Computed values

We ran DFT-r2SCAN on Lu₂CrO₆ (Pc, no. 7) and found that its energy of formation is -2.98 eV per atom. When GeS₂ (P3₂21, no. 154) is calculated with r2SCAN+rVV10, the energy of formation is -0.33 eV per atom. In experiments on GeS2 (P21/c), the formation enthalpy is -125 kJ/mol (at 298 K, by fluorine bomb calorimetry). We ran DFT-r2SCAN on LiCu3O4 (P2/m) and found that its energy of formation is -1.00 eV per atom. We ran DFT-r2SCAN on WPt4 (I4/m) and found that its energy of formation is -0.28 eV per atom. We ran DFT-r2SCAN on Pb5Zr2Ti3O15 (Pmm2) and found that its energy of formation is -2.60 eV per atom. When Sc₃GaO₆ (P2₁/m, no. 11) is calculated with r2SCAN+rVV10, the energy of formation is -3.39 eV per atom. When ScGa₃O₆ (R3, no. 146) is calculated with PBE0, the energy of formation is -2.36 eV per atom. We ran DFT-r2SCAN on KAlTaO₃F₃ (Ima2, no. 46) and found that its energy of formation is -3.36 eV per atom. We ran HSEsol on SmZnAsO (R3̄m, no. 166) and found that its energy of formation is -1.98 eV per atom. We ran r2SCAN+U on hexagonal delafossite CuScO₂ and found that its energy of formation is -2.68 eV per atom. When CuP₂O₆ (C2/c, no. 15) is calculated with DFT-r2SCAN, the energy of formation is -1.94 eV per atom. When Cs2Li2Ni3Mn2O6(AsO4)2 (P-1) is calculated with r2SCAN+U+rVV10, the energy of formation is -1.76 eV per atom.